{"formula": "B6P2AsSb3", "sg": "P3m1", "case": "biaxially strained by -0.8% in the (10-10) plane", "xc": "GGA-PBEsol", "average volume per atom [Å³/atom]": 14.8}
{"formula": "Sc2CdGa", "sg": "Immm", "xc": "HSE", "average volume per atom [Å³/atom]": 20.3}
{"formula": "InGa2P3", "sg": "C222", "xc": "PET-MAD-S 1.6+D3(BJ) (machine-learned potential)", "average volume per atom [Å³/atom]": 21.6}
{"formula": "BiSb3Te6", "sg": "Pm", "xc": "HSE06+D3(BJ)", "average volume per atom [Å³/atom]": 30.9}
{"formula": "Cu2SnGaP4", "sg": "I-4", "xc": "r²SCAN", "average volume per atom [Å³/atom]": 19.8}
{"formula": "ordered Mg0.25Cd0.75Te", "sg": "I-42m", "xc": "GGA-PBEsol", "average volume per atom [Å³/atom]": 34.0}
{"formula": "D023 Pd3In", "xc": "optB88-vdW", "average volume per atom [Å³/atom]": 16.4}
{"formula": "Ti3InN2", "sg": "P6_3/mmc", "xc": "r2SCAN+D3(BJ)", "average volume per atom [Å³/atom]": 12.5}
{"formula": "Cs2KRbS2", "sg": "P-4m2", "xc": "GGA-PBEsol", "average volume per atom [Å³/atom]": 39.5}
{"formula": "Be2CdHgSe4", "sg": "I-4", "xc": "WC", "average volume per atom [Å³/atom]": 21.9}
{"formula": "Sn2BiSbSe5", "sg": "R3m", "xc": "LDA", "average volume per atom [Å³/atom]": 26.7}
{"formula": "γ-Si3N4", "case": "uniaxial strain ε = +2.4% along [001]", "xc": "LAK", "average volume per atom [Å³/atom]": 8.4, "observed": "unstrained Si3N4 (P63/m): volume = 10.39 Å³/atom (200 K, diffraction)"}